| crystal | symmetry | system | method | remark | result | experimental value |
|---|---|---|---|---|---|---|
| TaMo3S4Se4 | P3m1, trigonal | - | rVV10 | - | volume 20.3 Å³/atom | - |
| Cu5Ge | C2/m, monoclinic | - | PBEsol | - | elastic Debye temperature 335.6 K | - |
| SrCaNiGa | R3m | - | PBEsol+DMFT | - | largest lasting moment of a d shell in the paramagnet 0.043 μB; largest instantaneous moment of a d shell 0.931 μB; mass enhancement of the quasiparticles 1.086 | - |
| Be2C3 | Pnnm, orthorhombic | +3.6% [010] uniaxial strain | r2SCAN | - | computed band gap 1.17 eV | - |
| NbTaRuC | P-6m2, hexagonal | - | LDA | - | volume 13.3 Å³/atom | - |
| NaRhF6 | R-3, rhombohedral | - | HSE06 | - | net magnetic moment 0.25 μB/atom | - |
| Cd2SnPbPAs3 | P1, triclinic | - | PBEsol | - | bulk modulus 54 GPa | - |
| CaLiSb | I4/mmm, tetragonal | - | PBEsol+D3(BJ) | doubtful: it includes the strain energy of another functional's geometry | formation energy -0.82 eV/atom | - |
| CuAlSn2O6 | R3, rhombohedral | under 4 GPa pressure | HSEsol | doubtful | computed band gap 1.23 eV | - |
| BaZn2AlSn | I4mm | - | PBEsol | - | lowest optical phonon at the zone centre (negative if imaginary) 41.57 cm⁻¹; resistivity from phonons at 300 K (in the basal plane) 23.92 μΩ cm; resistivity from phonons at 300 K (along c) 28.03 μΩ cm; electron-phonon coupling constant λ 0.469; electrons' mean free path at 300 K 7.737 nm | - |
| HfSn3S5Se3 | R3m, rhombohedral | - | TASK | - | hole mass (harmonic mean over directions) 0.624 m_e | - |
| WAl | P4/nmm | - | PBEsol | without LO-TO splitting | highest zone-center phonon frequency 368 cm-1 | - |
| CsPSSe2 | Immm | - | PBEsol | doubtful | mean electron effective mass 0.73 m_e | - |
| Mn4Pd3Ni | P4/mmm, tetragonal | - | PET-OMat-S (machine-learned potential) | - | volume 14.4 Å³/atom | - |
| InAl3PSb3 | R3m | - | r2SCAN | - | density 4.317 g/cm³; mean distance to the nearest neighbour 2.579 Å; lattice constant a 4.322 Å; lattice constant c 42.22 Å; mean distance from the In site to its 4 nearest neighbours 2.673 Å | - |
| C40 moly disilicide | - | - | r2SCAN | - | volume 13.3 Å³/atom | MoSi2 (I4/mmm): volume = 13.42 Å³/atom (diffraction) |
| Sr3Sc2O5Te | P4/mmm | - | N12 | - | mean electron effective mass 0.48 m_e | - |
| LiZn2GaPb | I-4m2 | - | AM05 | - | computed band gap 0.00 eV | - |
| ordered AgIn0.5Ga0.5Se0.5Te1.5 | P1, triclinic | under 6 GPa pressure | PBEsol | without LO-TO splitting | highest zone-center phonon frequency 260 cm-1 | - |
| CuAgCl2 | P-4m2, tetragonal | - | B3PW91 | - | computed band gap 2.32 eV | - |
| BiOF | R-3m | - | DD-r2SCANH | - | computed smallest direct gap 5.326 eV | BiOF (P4/nmm): band gap = 3.4 eV |
| SrLaRu2Sn2 | P4mm, tetragonal | - | PBEsol | without LO-TO splitting | highest zone-center phonon frequency 217 cm-1 | - |
| Sr3Ca3SiS8 | R-3m, rhombohedral | - | r2SCAN | - | density 2.890 g/cm³; mean distance to the nearest neighbour 2.653 Å; lattice constant a 8.080 Å; lattice constant c 20.36 Å; mean distance from the Si site to its 6 nearest neighbours 2.404 Å | - |
| ordered YOCl0.5Br0.5 | P4mm, tetragonal | - | MACE-MPA-0 (machine-learned potential) | doubtful: it relaxed to a cell whose proportions differ from the given one's by over 8% | formation energy -3.13 eV/atom | - |